DFT-PBEsol predicts that hexagonal Co6WNb (P-6m2) (-1.2% biaxial strain in the (0001) plane) has a computed band-gap energy of 0.00 eV.
HSE06@PBE predicts that monoclinic Ga3AsP2O12 (C2) (-1.6% biaxial strain in the (001) plane) has a computed band-gap energy of 5.83 eV.
DFT (LDA) predicts that FePd (R-3m) has a computed band-gap energy of 0.00 eV.
DFT-PBE predicts that orthorhombic WHf3O8 (Cmmm) (-0.5% biaxial strain in the (001) plane) has a computed band-gap energy of 0.00 eV.
PBEsol+U gives hexagonal NiRbI3 (P63/mmc) a computed band-gap energy of 1.56 eV.
WC gives rhombohedral Sc2PbB2O7 (R32) (+1% uniaxial strain along [0001]) a computed band-gap energy of 4.04 eV.
HSEsol predicts that HfTiO4 (P21/m) has a computed band-gap energy of 4.46 eV. Experimentally, HfTiO4 (orthorhombic, Pbcn) has an optical gap of 3.42 eV (film, annealed, indirect allowed transition, XPS Hf:Ti 0.38:0.62, optical absorption).
DFT-PBE gives NaAg3I4 (P-43m) (-0.75% biaxial strain in the (001) plane) a computed band-gap energy of 1.80 eV.
GW (G₀W₀@PBE) predicts that m-HfO2 (-1.5% biaxial strain in the (100) plane, other dimensions held) has a computed band-gap energy of 5.55 eV. Measurements on unstrained HfO2 (P21/c) find a band gap of 5.9 eV.
DFT-r2SCAN predicts that trigonal Al3Ga2BN6 (P3m1) (on the lattice of In2Al3BN6) has a computed band-gap energy of 2.26 eV.
SCAN predicts that trigonal Mo2W (P-3m1) (+1% biaxial strain in the (0001) plane) has a computed band-gap energy of 0.00 eV.
WC predicts that trigonal CuAuBr2 (P3m1) (remark: doubtful: the gap is so narrow that the bands may be crossed or inverted) has a computed band-gap energy of 0.11 eV.
DFT-PBE gives rhombohedral LuY3O6 (R3) (on the lattice of Y3ScO6) a computed band-gap energy of 4.52 eV.
GW (G₀W₀@PBE) gives trigonal Ag3CsO2 (P-3m1) a computed band-gap energy of 2.71 eV.
DFT-PBE predicts that hexagonal Cu2La (P6/mmm) (at 6 GPa) has a computed band-gap energy of 0.00 eV.
RPBE predicts that orthorhombic Mn4ZnCdO8 (F222) (+3% biaxial strain in the (001) plane) has a computed band-gap energy of 0.56 eV.